Simulation summary

GGA-PBEsol gives F3 In1 V1 (Pm-3m, #221) (-2% biaxial strain in the (111) plane) a V/N of 14.1 Å³/atom.
DFT-LDA predicts that zinc cyanamide (ZnCN2) (R-3m, #166) has a V/N of 10.1 Å³/atom. Experimentally, ZnCN2 (I-42d) has a volume of 13.16 Å³/atom (293 K, diffraction).
r²SCAN+D3(BJ) predicts that As1 Ga2 Sb1 (P3m1, #156) has a V/N of 25.4 Å³/atom.
rVV10 gives 1T-TaTe2 (P-3m1) a V/N of 28.2 Å³/atom. In experiments on TaTe2 (C2/m), the volume is 26.32 Å³/atom (diffraction).
GGA-PBEsol gives Cs1 K1 O2 Pd1 (C2/m, #12) a V/N of 18.0 Å³/atom.
PET-OMat-S (machine-learned potential) predicts that tristrontium tungstate (Sr3WO6) (C2/m, #12) has a V/N of 15.4 Å³/atom.
MACE-MPA-0 (machine-learned potential) gives C3 Ge1 Si3 Sn3 (Cm, #8) a V/N of 17.2 Å³/atom.
HSE06 hybrid DFT gives MAX-phase Ti2AlN (-1% biaxial strain in the (0001) plane) a V/N of 12.7 Å³/atom.
GGA-PBEsol gives wurtzite-derived Mg2SbN3 (Cmc21) a V/N of 13.5 Å³/atom.
HSE06 hybrid DFT gives La1 Ni2 P2 (I4/mmm, #139) (at 6 GPa) a V/N of 14.5 Å³/atom. In experiments on La1 Ni2 P2 (I4/mmm) at ambient pressure, the volume is 15.47 Å³/atom (diffraction).
DFT-LDA gives half-Heusler HfIrAs (F-43m) a V/N of 18.1 Å³/atom.
r2SCAN meta-GGA gives wurtzite CdSe (P63mc) (at 1 GPa) a V/N of 28.4 Å³/atom. As measured, CdSe (P63mc) at ambient pressure has a volume of 28.05 Å³/atom (diffraction).
HISS gives In1 O4 Rh1 (P21/c, #14) a V/N of 11.3 Å³/atom.
r²SCAN+SOC predicts that Cu1 Pt2 Zr1 (I4/mmm, #139) has a V/N of 15.6 Å³/atom.
r²SCAN+SOC predicts that Mg1 Mo2 O4 (Fd-3m, #227) (at 9 GPa) has a V/N of 10.6 Å³/atom.
PET-OMAD-S (machine-learned potential) predicts that Cd1 Cu6 In1 (P-6m2, #187) has a V/N of 13.5 Å³/atom.
r2SCAN meta-GGA predicts that P2 Sc1 Y1 (P4/mmm, #123) has a V/N of 21.0 Å³/atom.
PET-OMAD-S (machine-learned potential) gives Au1 Ca1 Si1 Zn2 (I4mm, #107) (-1.2% uniaxial strain along [100]) a V/N of 18.1 Å³/atom.
MACE-MPA-0 (machine-learned potential) predicts that Ag1 Cs1 K1 Sb1 (P21/m, #11) (-2.4% biaxial strain in the (001) plane) has a V/N of 39.0 Å³/atom.
GGA-PBEsol gives Sn4PbS2Se3 (Imm2) (at 3 GPa) a V/N of 24.4 Å³/atom.
GGA-PBEsol gives Mo5 Ta1 Ti2 (I4/mmm, #139) a V/N of 15.5 Å³/atom.
r2SCAN meta-GGA predicts that Rh4Bi4SeS3 (R3) has a V/N of 20.1 Å³/atom.
AM05 predicts that Ba1 Lu2 Se4 (Fd-3m, #227) has a V/N of 32.2 Å³/atom. When Ba1 Lu2 Se4 (Pnma) is measured, the volume is 27.54 Å³/atom (293 K, diffraction).
r2SCAN meta-GGA gives Ga5Al3P5As3 (P3m1) a V/N of 21.3 Å³/atom.
DFT-LDA gives Al1 Ga1 Ni2 (P4/mmm, #123) a V/N of 11.4 Å³/atom.
GGA-PBEsol gives Cd2ZnSe3 (I-4m2) a V/N of 26.2 Å³/atom.
rVV10 gives Mg1 O8 Pt3 (R-3m, #166) a V/N of 12.2 Å³/atom.
r²SCAN+D4 predicts that Cl2 F1 O1 P1 (P21/c, #14) (at 8 GPa) has a V/N of 15.7 Å³/atom.
HSE06 hybrid DFT predicts that Ag1 Ca2 Pt3 (R-3m, #166) has a V/N of 19.4 Å³/atom.
SevenNet-l3i5 (machine-learned potential) gives Al2 Hf1 Zn1 (I4/mmm, #139) a V/N of 17.1 Å³/atom.
r2SCAN meta-GGA predicts that cesium nitrite (CsNO2) (C2, #5) has a V/N of 24.9 Å³/atom.
HSE12s predicts that Al1 Pt1 Zr1 (P-62m, #189) has a V/N of 17.6 Å³/atom.